NaUO<sub>2</sub>(BO<sub>3</sub>) (P6<sub>3</sub>/mmc, No. 194) by r2SCAN -> average volume per atom 12.1 Å^3/atom; vs experiment: NaUO2(BO3) (Pbcm): volume = 13.28 Å³/atom (diffraction)
RuMoCl<sub>6</sub> (C2, No. 5) by r2SCAN+U+rVV10 -> average volume per atom 23.5 Å^3/atom
cesium tetrabromopalladate(II) (I4/mmm, No. 139), spin-paired calculation by r2SCAN+rVV10 -> average volume per atom 40.8 Å^3/atom
LiIn2AlCl6 (Imm2) by r2SCAN+rVV10 -> average volume per atom 27.2 Å^3/atom
Zr3ON3Br (Cmcm) by r2SCAN+rVV10 -> average volume per atom 15.2 Å^3/atom
La<sub>5</sub>Au<sub>2</sub>Sn (I4/mcm, No. 140) by PBE -> average volume per atom 31.2 Å^3/atom
Ba<sub>3</sub>Pb<sub>2</sub>O<sub>7</sub> (I4/mmm, No. 139) by r2SCAN -> average volume per atom 16.9 Å^3/atom
LiCrTaO<sub>6</sub> (P-42<sub>1</sub>m, No. 113) by r2SCAN -> average volume per atom 10.6 Å^3/atom
Co<sub>3</sub>Fe<sub>2</sub>O<sub>5</sub>(OH)<sub>5</sub> (P1, No. 1) by r2SCAN+rVV10 -> average volume per atom 8.2 Å^3/atom
Tl<sub>2</sub>SiS<sub>3</sub> (P-1, No. 2) by PBE -> average volume per atom 32.0 Å^3/atom
TaPt<sub>2</sub>Zn (I4/mmm, No. 139) by r2SCAN -> average volume per atom 15.3 Å^3/atom
K<sub>4</sub>ZnAs<sub>2</sub> (R-3m, No. 166) by r2SCAN+rVV10 -> average volume per atom 35.6 Å^3/atom; vs experiment: volume = 36.67 Å³/atom (293 K, diffraction)
CaNi<sub>2</sub>Al<sub>5</sub> (Immm, No. 71) by r2SCAN -> average volume per atom 16.6 Å^3/atom
AgBiP<sub>2</sub>Se<sub>6</sub> (R-3, No. 148) by r2SCAN -> average volume per atom 27.6 Å^3/atom; vs experiment: volume = 25.30 Å³/atom (293 K, diffraction)
Cs<sub>2</sub>MgI<sub>2</sub>Br<sub>2</sub> (Pnma, No. 62) by r2SCAN+rVV10 -> average volume per atom 43.0 Å^3/atom
anti-K2NiF4-type K<sub>4</sub>OBr<sub>2</sub> by r2SCAN+rVV10 -> average volume per atom 30.4 Å^3/atom; vs experiment: volume = 31.25 Å³/atom (diffraction)
FeBr2 (R-3m) by r2SCAN+rVV10 -> average volume per atom 25.0 Å^3/atom; vs experiment: FeBr2 (P-3m1): volume = 25.63 Å³/atom (293 K, diffraction)
Ag<sub>3</sub>FeCl<sub>6</sub> (P2<sub>1</sub>/c, No. 14) by r2SCAN+rVV10 -> average volume per atom 20.6 Å^3/atom
cesium chromate (Cmcm, No. 63), spin-paired calculation by PBE -> average volume per atom 24.0 Å^3/atom; vs experiment: Cs2CrO4 (Pnma): volume = 20.71 Å³/atom (diffraction)
Ba2TiO3 (Immm) by r2SCAN -> average volume per atom 17.8 Å^3/atom
CrCl (Fm-3m, No. 225) by r2SCAN+U -> average volume per atom 20.3 Å^3/atom
Fe<sub>2</sub>VO<sub>5</sub>F (Pmn2<sub>1</sub>, No. 31) by r2SCAN+U -> average volume per atom 10.4 Å^3/atom
Na<sub>6</sub>MgSe<sub>4</sub> (P6<sub>3</sub>mc, No. 186) by r2SCAN -> average volume per atom 25.1 Å^3/atom
Na2CdGe2S6 (Fdd2) by r2SCAN+rVV10 -> average volume per atom 24.0 Å^3/atom; vs experiment: Na2CdGe2S6 (Cc): volume = 23.93 Å³/atom (293 K, diffraction)